Computed values

crystal & symmetry & system & method & remark & result & experimental value \\
\hline
hexasodium disilicate (Na6Si2O7) & P2/c, No. 13 & at the lattice parameters of Ag6Si2O7 & HSEsol & - & calculated Eg^dir 4.809 eV & - \\
GeSnSTe & R3m, No. 160 & - & DFT-HSE06 & - & calculated Eg^dir 0.780 eV & - \\
MgSb4O8 & P-1 & on the lattice of MgBi4O8 & DFT-PBEsol & - & calculated Eg^dir 1.692 eV & - \\
Cs2RbKCd4P4 & C2/m & -1% biaxial strain in the (010) plane & MS0 & - & calculated Eg^dir 0.681 eV & - \\
Ga2CS & P-4m2, No. 115 & at the lattice parameters of Al2CS & DFT-HSE06 & - & calculated Eg^dir 2.732 eV; directional harmonic mean hole mass ⟨1/mh*⟩⁻¹ 0.342 mₑ & - \\
CdZn4S2Se3 & R3m, No. 160 & biaxial ε∥ = -2.4%, (0001) plane & DFT-HSE06 & - & calculated Eg^dir 2.324 eV; E_strain 11.13 meV/atom; half-trace of the in-plane stress tensor (compression negative) -3.209 GPa & - \\
AlIn2Se3 & P1, No. 1 & - & r2SCAN+D3(BJ) & - & calculated Eg^dir 1.403 eV & - \\
S2As2O9 & P21/c & - & HSE06+D3(BJ) & - & calculated Eg^dir 6.090 eV; directional harmonic mean hole mass ⟨1/mh*⟩⁻¹ 2.235 mₑ & - \\
ordered WSe1.25S0.75 & Cm, No. 8 & - & r2SCAN+D3(BJ) & - & calculated Eg^dir 1.528 eV & - \\
germanium(IV) oxide (GeO2) & P6_3/mmc, No. 194 & - & DFT-PBEsol & - & calculated Eg^dir 2.412 eV & GeO2 (rutile, P42/mnm): band gap = 4.68 eV \\
TiSiC2 & Pmc2_1, No. 26 & at the lattice parameters of HfSiC2 & DFT-r2SCAN & - & calculated Eg^dir 0.799 eV & - \\
In4AlP4Sb & Imm2 & - & BLYP & - & calculated Eg^dir 0.230 eV & - \\
CsCoS2 & R3m & on the lattice of CsIrS2 & MVS & - & calculated Eg^dir 0.977 eV & - \\
Bi6TeO12 & R-3, No. 148 & - & MS2 & - & calculated Eg^dir 2.546 eV & - \\
C12H12O4 & C2/m, No. 12 & at 1.5 GPa & DD-r2SCANH & - & calculated Eg^dir 7.741 eV & - \\
BaLa2FeS5 & I4/mcm, No. 140 & collinear AFM, moments changing sign from one (101) plane to the next & revM06 & - & calculated Eg^dir 4.037 eV; maximum atom-resolved spin moment 3.535 Bohr magnetons & - \\
PdSnSe3 & C2/m, No. 12 & - & DD-RSH-CAM & - & calculated Eg^dir 1.811 eV & - \\
epsilon-FeSi & P213 & +1.5% uniaxial strain along [110] & DFT-PBEsol & doubtful: the gap is so narrow that the bands may be crossed or inverted & calculated Eg^dir 0.126 eV & unstrained FeSi (cubic FeSi (B20), P213): smallest direct gap = 0.07 eV (single crystal, 7 K, spectroscopic ellipsometry) \\
GaSbSe & Cm & - & LAK & - & calculated Eg^dir 1.949 eV & - \\
InGa4Al2As7 & R3m, No. 160 & - & DFT-HSE06 & - & calculated Eg^dir 1.056 eV & - \\
digallium pentatelluride (Ga2Te5) & I4/m, No. 87 & applied [001]–[100] shear of +2.25% & SCAN & - & calculated Eg^dir 1.228 eV & Ga2Te5 (I4/m): smallest direct gap = 1.36 eV (film, optical absorption corrected for scattering) \\
Cu2HgSiS3Se & Cm, No. 8 & - & DFT-PBEsol & - & calculated Eg^dir 0.376 eV & - \\
IrSbS & P21/c & - & DFT-HSE06 & - & calculated Eg^dir 1.820 eV & - \\
zincblende magnesium selenide & - & - & DFT-PBEsol & - & calculated Eg^dir 2.524 eV & band gap = 4.05 eV (zinc blende, 300 K) \\
silver gallium disulfide (AgGaS2) & P3m1, No. 156 & -3% uniaxial strain parallel to [11-20] & HISS & - & calculated Eg^dir 2.232 eV; directional harmonic mean hole mass ⟨1/mh*⟩⁻¹ 0.692 mₑ & unstrained AgGaS2 (chalcopyrite, I-42d): band gap = 2.75 eV \\
MgPbP2 & I-42d, No. 122 & +2.4% uniaxial strain parallel to [001] & DFT-HSE06 & - & calculated Eg^dir 1.083 eV; directional harmonic mean hole mass ⟨1/mh*⟩⁻¹ 0.228 mₑ; median optical excitation energy 4.056 eV; E_strain 2.219 meV/atom; applied uniaxial stress (σ > 0 for tension) 1.178 GPa & - \\
Al4SnSiTe2 & I-4, No. 82 & - & SOGGA11-X & - & calculated Eg^dir 3.138 eV & - \\
Cd3Hg3SSe5 & Cm, No. 8 & - & B3LYP & - & calculated Eg^dir 0.781 eV & - \\
elemental selenium (Se) & C222_1, No. 20 & +0.5% uniaxial strain parallel to [100] & DFT (LDA) & - & calculated Eg^dir 1.177 eV & unstrained Se (P3221): smallest direct gap = 1.95 eV (at an unstated temperature) \\
calcium fluosilicate (CaSiF6) & R-3, No. 148 & +1% uniaxial strain parallel to [0001] & DFT-HSE06 & - & calculated Eg^dir 9.764 eV; median optical excitation energy 20.02 eV & - \\
ZrSnS4 & Imm2, No. 44 & at the lattice parameters of ZrSnSe4 & optPBE-vdW & - & calculated Eg^dir 1.424 eV & - \\
Bi2O2Se & I4/mmm & -2.4% uniaxial strain along [100], other dimensions held & HLE17 & - & calculated Eg^dir 1.772 eV & - \\